Calculated properties

KBa2Ni3O6 in Fmmm by PBE+U -> a-axis length 8.624 Å, b-axis lattice constant 11.18 Å, c-axis lattice parameter 15.16 Å
rutile MnF₂ in P4₂/mnm by DFT-r2SCAN -> V/N 13.0 Å³/atom [measured: volume = 13.11 Å³/atom (diffraction)]
BaZrS₃ in P6₃/mmc, at the lattice parameters of BaZrSe₃ by DFT-PBE -> average nearest-neighbor distance ⟨d_NN⟩ 2.798 Å, mean bond length between the S site and its 2 nearest neighbours 2.593 Å
NbMoN₂ in P3̄m1, biaxially strained by -1% in the (0001) plane by DFT-PBEsol -> V/N 10.0 Å³/atom
rock-salt HfN in Fm3̄m by rev-vdW-DF2 -> density of states N(E) averaged over approximately E_F ± 0.2 eV 0.306 states/eV per atom, Fermi velocity averaged over the Fermi surface 10.86 10⁵ m/s
BNbC₂ in P3m1 by PET-OMat-S (machine-learned potential) -> formation energy per atom 0.62 eV per atom
ZnPb2O3, sheet, on the lattice of ZnSn2O3 by DFT-PBE -> average nearest-neighbor distance ⟨d_NN⟩ 2.151 Å, thickness excluding van der Waals radii 2.510 Å, mean bond length between the Pb site and its 4 nearest neighbours 2.321 Å
Mg3ZnS4 in Pm-3m, at 6 GPa by r²SCAN+D4 (remark: doubtful: it includes the strain energy of another functional's geometry) -> enthalpy relative to the R3̄m phase -1.53 meV/atom
Rb₂PdC₂ in P3̄m1 by DFT-PBEsol (remark: doubtful) -> reciprocal of the direction-averaged inverse hole effective mass 0.666 m_0
ordered AlAs₀.₂₅P₀.₇₅ in P4̄3m, (111) biaxial strain, ε_∥ = +1.5%, ε_⊥ = 0 by DFT-PBEsol -> calculated band gap 1.13 eV
PdSn in P6₃/mmc by DFT-r2SCAN (remark: without LO-TO splitting) -> highest optical phonon frequency at Γ 212 cm^-1
LuTaPtZn in P4mm by PW91 -> density of states N(E) averaged over approximately E_F ± 0.2 eV 0.697 states/eV per atom, Fermi velocity averaged over the Fermi surface 3.682 10⁵ m/s